Simulation summary

Task: estimate the PBE result for silver pyrovanadate [No. 164] (remark: without LO-TO splitting).
Answer: highest zone-center phonon frequency 867 cm⁻¹

Q: What does PET-MAD-S 1.6 (machine-learned potential) give for LaTiAl4 [P6/mmm] (+3% uniaxial strain along [11-20]) (remark: without LO-TO splitting)?
A: The highest zone-center phonon frequency is 358 cm⁻¹.

Task: estimate the PBE+D3(BJ) result for zirconium ditelluride [No. 164] (under biaxial strain of +2.25% in the (0001) plane, other dimensions fixed) (remark: without LO-TO splitting).
Answer: highest zone-center phonon frequency 215 cm⁻¹

Task: estimate the PBE result for RbCaBr2I [No. 51] (lattice parameters set to CsCaBr2I values) (remark: without LO-TO splitting).
Answer: highest zone-center phonon frequency 185 cm⁻¹

Measurements on Ge (diamond cubic, Fd-3m) find a highest zone-centre phonon of 300.5 cm⁻¹ (300 K, micro-Raman spectroscopy).
Task: estimate the Tersoff (force field) result for R8 germanium [No. 148] (remark: without LO-TO splitting).
Answer: highest zone-center phonon frequency 287 cm⁻¹

Q: What does PBEsol give for Al4As3Sb [No. 8] (remark: without LO-TO splitting)?
A: The highest zone-center phonon frequency is 366 cm⁻¹.

Q: What does GFN1-xTB (tight binding) give for AlGa5N6 [Cm] (remark: without LO-TO splitting)?
A: The highest zone-center phonon frequency is 514 cm⁻¹.

Q: What does PBE+D3(BJ) give for InAuSb2 [R3m] (remark: without LO-TO splitting)?
A: The highest zone-center phonon frequency is 165 cm⁻¹.

Q: What does SevenNet-0 (machine-learned potential) give for Cd3Sc2O6 [No. 160] (remark: without LO-TO splitting)?
A: The highest zone-center phonon frequency is 527 cm⁻¹.

Q: What does SevenNet-l3i5 (machine-learned potential) give for CaSc2NbO6 [R32] (remark: without LO-TO splitting)?
A: The highest zone-center phonon frequency is 655 cm⁻¹.

Task: estimate the PET-OMat-S (machine-learned potential) result for SrPtSb [No. 187] (under biaxial strain of +1.5% in the (0001) plane) (remark: without LO-TO splitting).
Answer: highest zone-center phonon frequency 160 cm⁻¹

Task: estimate the SevenNet-l3i5 (machine-learned potential) result for NiAs-type nickel(II) telluride [No. 194] (under biaxial strain of -1.5% in the (0001) plane) (remark: without LO-TO splitting).
Answer: highest zone-center phonon frequency 211 cm⁻¹

Task: estimate the PBE result for a two-dimensional (2D) nanosheet of platinum(IV) sulfide (lattice parameters set to PtSe2 values) (remark: without LO-TO splitting).
Answer: highest zone-center phonon frequency 309 cm⁻¹

Q: What does MACE-MPA-0+D3(BJ) (machine-learned potential) give for InGaTe2 [No. 160] (remark: without LO-TO splitting)?
A: The highest zone-center phonon frequency is 232 cm⁻¹.

Q: What does MACE-MPA-0 (machine-learned potential) give for TaNiGe [No. 129] (remark: without LO-TO splitting)?
A: The highest zone-center phonon frequency is 243 cm⁻¹.

Experimentally, InP (zinc blende (B3), F-43m) has a highest zone-centre phonon of 306.9 cm⁻¹ (confocal micro-Raman).
Task: estimate the WC result for wurtzite indium(III) phosphide [No. 186] (remark: without LO-TO splitting).
Answer: highest zone-center phonon frequency 329 cm⁻¹